Computed values

Calculations on InCu3AuAg (P3m1, trigonal) with WC yield a D(E) averaged from about 0.2 eV below to about 0.2 eV above EF of 0.288 states/eV per atom.
Calculations on C5H8F4N2O (C2/c, monoclinic) (at 1 GPa) with HSE06+BSE yield a ground-state direct-exciton binding energy of 3.054 eV and a real part of the complex refractive index at 589 nm with excitonic effects of 1.642.
Calculations on AlRuIn2O6 (R-3, rhombohedral) (on the lattice of Bi2RuAlO6) with WC yield a theoretical E_gap of 0.00 eV.
With r2SCAN meta-GGA, we obtain for Cd7HgSeTe7 (R3m) an E_f of -0.53 eV atom⁻¹.
Calculations on SnMnSr (P4/nmm, tetragonal) (at 0.5 GPa) with r2SCAN meta-GGA yield a cell length a of 4.663 angstrom, a c-axis lattice parameter of 7.661 angstrom, a density of 5.210 g/cc, a mean nearest-neighbour distance of 3.029 angstrom, a min. Sn–1NN distance of 2.837 angstrom and a maximum first-shell Sn–neighbour separation r_max of 2.837 angstrom. In experiments on SnMnSr (P4/nmm) at ambient pressure, a = 4.65, c = 7.74 Å (diffraction).
Calculations on InCdBr3 (Pnma, orthorhombic) with DFT (PBEsol) yield an E_f of -0.89 eV atom⁻¹.
With r2SCAN meta-GGA, we obtain for Zn5Cd3Se4Te4 (R3m, rhombohedral) (-1.5% uniaxial strain along [0001]) a strain energy of 1.665 meV atom⁻¹ and an applied uniaxial stress (σ > 0 for tension) of -1.165 GPa.
With DFT (PBEsol), we obtain for AgCa2LiCl6 (R3, rhombohedral) (+1% biaxial strain in the (0001) plane) a strain energy of 0.348 meV atom⁻¹ and an average of the two in-plane principal stresses (tension taken as positive) of 0.416 GPa.
Calculations on CuAl2 (I4/mmm, tetragonal) with r2SCAN+D3(BJ) (remark: doubtful: it includes the strain energy of another functional's geometry) yield a total-energy difference E − E_I4/mcm of 64.78 meV atom⁻¹.
Calculations on Sr2AsBr (R-3m, rhombohedral) (on the lattice of Sr2AsCl) with HSE06 hybrid DFT yield a bulk modulus B0 of 37 GPa.
Calculations on ScPS4 (P-1) (-2.25% biaxial strain in the (001) plane) with PET-OMAD-S+D3(BJ) (machine-learned potential) yield a volume of 19.3 Å³/atom.
With r2SCAN+D3(BJ), we obtain for wurtzite InN (+1.5% shear strain between [11-20] and [1-100]) a strain energy of 0.609 meV atom⁻¹ and a shearing stress (τ) of 0.840 GPa.